{"formula": "barium cadmium phosphide (BaCd2P2)", "sg": "#164", "case": "biaxially strained by +1.5% in the (11-20) plane", "xc": "WC", "calculated Eg (direct) [eV]": 0.476, "observed": "unstrained BaCd2P2 (P-3m1): band gap = 1.51 eV (extrapolated with Varshni's formula, for 0 K, by photoluminescence)"}
{"formula": "Sr2NaO2I", "sg": "#166", "xc": "evGW@r2SCAN", "calculated Eg (direct) [eV]": 3.842}
{"formula": "yttrium scandium indium nitride (YSc6InN8)", "sg": "#12", "case": "biaxially strained by +3% in the (001) plane", "xc": "PBE0", "calculated Eg (direct) [eV]": 2.151}
{"formula": "lead lanthanum silver selenide (PbLaAgSe3)", "sg": "#11", "xc": "PBE0", "calculated Eg (direct) [eV]": 2.699, "median ħω of optical transitions [eV]": 5.304}
{"formula": "Ag5FCl4", "sg": "I4/mmm", "xc": "B3LYP", "calculated Eg (direct) [eV]": 2.968}
{"formula": "strontium orthoplumbate", "sg": "#139", "xc": "B3PW91", "calculated Eg (direct) [eV]": 3.379, "observed": "Sr2PbO4 (Pbam): optical gap = 1.75 eV (roughly, at room temperature, by diffuse reflectance, on a powder)"}
{"formula": "magnesium mercury zinc telluride (MgHg2Zn3Te6)", "sg": "#156", "case": "(10-10) biaxial strain, ε∥ = -3.6%, ε⊥ = 0", "xc": "HSEsol", "calculated Eg (direct) [eV]": 1.228}
{"formula": "C3H5NTe2", "sg": "#2", "case": "at a pressure of 4 GPa", "xc": "rVV10", "calculated Eg (direct) [eV]": 1.532}
{"formula": "potassium sodium silver carbide (K2NaAg3C6)", "sg": "#12", "xc": "evGW@r2SCAN", "calculated Eg (direct) [eV]": 4.605}
{"formula": "barium indium oxide (BaIn2O4)", "sg": "#139", "case": "keeping the SrIn2O4 lattice", "xc": "HSE06+D3(BJ)", "calculated Eg (direct) [eV]": 2.462, "observed": "unstrained BaIn2O4 (monoclinic, P21/c): band gap = 2.8 eV (powder, diffuse reflectance)"}
{"formula": "Cu4InGaAl2S8", "sg": "Amm2", "case": "+1% uniaxial strain along [100]", "xc": "PBE0-1/3", "calculated Eg (direct) [eV]": 3.314}
{"formula": "SnS2", "sg": "R-3m", "case": "at 2 GPa", "xc": "r2SCAN+rVV10", "calculated Eg (direct) [eV]": 1.936, "observed": "SnS2 (P-3m1) at ambient pressure: smallest direct gap = 2.88 eV (optical measurement)"}